Task: estimate the DFT-PBEsol result for a (101̄0) slab of CoAl₅ [P3̄m1] (4.9 Å slab) (remark: doubtful).
Answer: total magnetic moment per atom 0.06 μB/atom

Task: estimate the DFT-r2SCAN result for USbTe [P4/nmm].
Answer: total magnetic moment per atom 0.88 μB/atom
Experiment gives it a saturation moment per atom of 0.6433 μB (2 K, vibrating-sample magnetometry).

Q: What does DFT-HSE06 give for a (110) slab of NaBa₂RuO₆ (approx. thickness 12 Å, N instead of the outermost O)?
A: The total magnetic moment per atom is 0.00 μB/atom.

Task: estimate the HSE12s result for a (010) slab of double perovskite Y₂CoMnO₆ (8.3 Å slab).
Answer: total magnetic moment per atom 0.60 μB/atom

Task: estimate the DFT-PBEsol result for a (110) slab of Fe₅Co₄Ni [P4/m] (8.8 Å slab).
Answer: total magnetic moment per atom 2.16 μB/atom

Q: What does BLYP give for a (001) slab of Ti₂Co [I4/mmm] (9.5 Å slab)?
A: The total magnetic moment per atom is 0.00 μB/atom.

Task: estimate the DFT-PBEsol result for the (11-20) surface of PtCoGe [P3m1] (8.1 Å film).
Answer: total magnetic moment per atom 0.43 μB/atom

Task: estimate the optPBE-vdW result for Y₂CoNi₃Ge₄ [P4̄m2].
Answer: total magnetic moment per atom 0.09 μB/atom

Task: estimate the DFT-PBEsol result for Y₂CoAg [P4/mmm] (remark: doubtful).
Answer: total magnetic moment per atom 0.12 μB/atom

Task: estimate the DFT-r2SCAN result for a (100) slab of MnCoSn₄ (approx. thickness 10 Å, Al instead of the outermost Sn).
Answer: total magnetic moment per atom 0.83 μB/atom

Q: What does DFT-HSE06 give for a (110) slab of Sc₂IrCo [Fm3̄m] (8.9 Å slab)?
A: The total magnetic moment per atom is 0.21 μB/atom.

Task: estimate the DFT-PBEsol result for Pt6CoAl2 [Fmmm].
Answer: total magnetic moment per atom 0.20 μB/atom

Task: estimate the DFT-PBEsol result for a (001) slab of rock-salt neptunium antimonide (18.4 Å slab).
Answer: total magnetic moment per atom 1.97 μB/atom

Q: What does DFT-PBEsol give for the (10-11) surface of Fe5Co2 [R-3m] (10.1 Å film)?
A: The total magnetic moment per atom is 2.36 μB/atom.

Task: estimate the N12 result for a (110) slab of RhPtNiGa [F4̄3m] (4.2 Å slab).
Answer: total magnetic moment per atom 0.26 μB/atom

Task: estimate the DFT (LDA) result for MnPtSe₂S₂ [P2/m] (remark: not the ground state).
Answer: total magnetic moment per atom 0.48 μB/atom

Q: What does DFT-r2SCAN give for a (101) slab of Ti₅CrRh₄ [P4/mmm] (11.7 Å slab) (remark: doubtful)?
A: The total magnetic moment per atom is 0.28 μB/atom.

Q: What does DFT-r2SCAN give for a (001) slab of silver nickelate (thickness: approx. 7 Å, indexing: ordered cell, substitution: Na for outermost Ag)?
A: The total magnetic moment per atom is 0.25 μB/atom.

Q: What does DFT-r2SCAN give for a (110) slab of Y₈RuCu₂ (thickness: approx. 10 Å, indexing: ordered cell, substitution: Lu for outermost Y)?
A: The total magnetic moment per atom is 0.14 μB/atom.

Task: estimate the r2SCAN+SOC result for CdCoO₂ [P4/mmm].
Answer: total magnetic moment per atom 0.75 μB/atom

Q: What does r2SCAN+D3(BJ)-ATM give for a (100) slab of Cs₂IrClBr₅ [I4mm] (14.7 Å slab)?
A: The total magnetic moment per atom is 0.11 μB/atom.

Q: What does HISS give for vanadium diselenide [R3m]?
A: The total magnetic moment per atom is 0.33 μB/atom.

Task: estimate the DFT-r2SCAN result for a (100) slab of melilite-type Ba₂CuGe₂O₇ (12.7 Å slab) (remark: doubtful: two programs disagree under PBEsol).
Answer: total magnetic moment per atom 0.08 μB/atom

Q: What does DFT-PBEsol give for Mg₂Er [P6₃/mmc]?
A: The total magnetic moment per atom is 0.81 μB/atom.